First-principles data

Experiment gives bulk Mg2Ge (antifluorite, Fm-3m) a smallest direct gap of 1.64 eV (E0 transition at k = 0, tentative assignment, electroreflectance). Within HSE06, an antifluorite magnesium germanide(110) slab (Fm-3m, cubic) (film thickness 9.0 Å) is found to have a calculated Eg (direct) of 0.766 eV.
Within GW (G0W0 from PBEsol), AgRbH2Br4 (I222, orthorhombic) is found to have a calculated Eg (direct) of 4.898 eV.
Within HSE06+D3, a freestanding sheet of strontium iodide (R-3m, rhombohedral) (3 layers thick) is found to have a calculated Eg (direct) of 5.163 eV.
Within HISS, a Cd3Mg2SSe4(11-20) slab (R3m, rhombohedral) (film thickness 6.3 Å) is found to have a calculated Eg (direct) of 3.193 eV.
Within HISS, a gallium vanadate(001) slab (C2/m, monoclinic) (film thickness 18.6 Å) is found to have a calculated Eg (direct) of 4.378 eV.
The (11-20) face of lithium strontium phosphide (LiSrP) (P6_3/mmc, hexagonal) (film thickness 10.9 Å) was studied in HSE06, where its calculated Eg (direct) equals 1.557 eV.
Within rev-vdW-DF2, hafnium zirconium titanium sulfide (Hf2ZrTiS8) (Pm, monoclinic) is found to have a calculated Eg (direct) of 0.529 eV.
Within PBEsol, an AgIBr2(100) slab (C2/m, monoclinic) (film thickness 7.4 Å) is found to have a calculated Eg (direct) of 0.559 eV.
The (100) surface of K2NaNbO4 (I-4) (8.6 Å film) was studied in r2SCAN, where its calculated Eg (direct) equals 3.937 eV.
The (11-20) face of scandium silver indium oxide (ScAg2InO4) (P-3m1, trigonal) (film thickness 8.1 Å) was studied in r2SCAN, where its calculated Eg (direct) equals 1.293 eV.
The (11-20) face of scandium indium nitride (ScInN2) (P3m1, trigonal) (film thickness 8.9 Å) was studied in HSE06, where its calculated Eg (direct) equals 1.970 eV.
The (010) surface of CsThS2F (P21/m) (4.2 Å film) was studied in HSE12, where its calculated Eg (direct) equals 3.972 eV.
Within mTASK, a thin (100)-oriented layer of Tl2HSBr (≈12-Å-thick layer with the outermost Tl substituted by Cs, indices in the ordered crystal's lattice basis) is found to have a calculated Eg (direct) of 3.764 eV.
Within rev-vdW-DF2, the Rb-Na-Tl-Bi compound RbNaTlBi (R3m, rhombohedral) is found to have a calculated Eg (direct) of 0.754 eV.
Within HSE06, the (11-20) surface of Mg2Pb3S3Se2 (R3m) (4.0 Å film) is found to have a calculated Eg (direct) of 3.158 eV.
Within HSE06, an indium tantalate(100) slab (Cmmm, orthorhombic) (film thickness 16.9 Å) is found to have a calculated Eg (direct) of 1.984 eV.
Within HSE06, magnesium cadmium sulfide (MgCdS2) (Pmmn, orthorhombic) is found to have a calculated Eg (direct) of 2.614 eV.
Within HSE06, the (100) face of calcium zirconium vanadium oxide (CaZrV2O8) (I-4m2, tetragonal) (film thickness 3.5 Å) is found to have a calculated Eg (direct) of 4.431 eV.
a scandium(III) telluride(100) slab (Fddd, orthorhombic) (film thickness 4.1 Å) was studied in HSE06, where its calculated Eg (direct) equals 1.596 eV.
an ytterbium(II) bromide(010) slab (Pnnm, orthorhombic) (film thickness 6.8 Å) was studied in HSE06 (remark: 4f levels left out), where its calculated Eg (direct) equals 5.741 eV.
calcium lead telluride (CaPb2Te3) (P-3m1, trigonal) was studied in HISS, where its calculated Eg (direct) equals 1.783 eV.
SnGeSeTe (R3m, rhombohedral) was studied in LDA, where its calculated Eg (direct) equals 0.254 eV.
a hafnium disulfide(001) slab (Fd-3m, cubic) (film thickness 5.1 Å) was studied in HSE06, where its calculated Eg (direct) equals 2.567 eV.
Cu2ZrSTe2 (C2/m) was studied in MS0, where its calculated Eg (direct) equals 0.595 eV.
A freestanding sheet of W2SeTe3 (P2/m, monoclinic) (4 layers thick) was studied in HSE06, where its calculated Eg (direct) equals 1.408 eV and its directional harmonic mean hole mass ⟨1/mh*⟩⁻¹ equals 1.250 mₑ.
Cs2AgAuCl2Br4 (I4/mmm) was studied in HSEsol, where its calculated Eg (direct) equals 1.564 eV.
Within HISS, the (110) face of francium rubidium lutetium fluoride (Fr2RbLuF6) (Fm-3m, cubic) (film thickness 6.8 Å) is found to have a calculated Eg (direct) of 7.606 eV.
Within r2SCAN+D3(BJ), foordite tin niobate is found to have a calculated Eg (direct) of 2.190 eV.
Within HSE06, a LaCa2SbO6(001) slab (P2_1/c, monoclinic) (film thickness 8.2 Å) (remark: doubtful: the cells may differ in a second way, such as a distortion that only some of them made, so their differences needn't come from the stated change) is found to have a calculated Eg (direct) of 4.516 eV.
Within HSE12s, a HgBa2AsSb(010) slab (P2_1/m, monoclinic) (film thickness 14.1 Å) is found to have a calculated Eg (direct) of 1.286 eV.
When bulk ZrTiO4 (alloy, Pbcn) is measured, the band gap is 3.65 eV (diffuse reflectance at room temperature). The (110) surface of ZrTiO4 (I41md) (4.7 Å film) was studied in HSE06, where its calculated Eg (direct) equals 5.466 eV.
Within LDA, an Al4PAs2Sb(100) slab (I-42m, tetragonal) (film thickness 5.7 Å) is found to have a calculated Eg (direct) of 0.362 eV.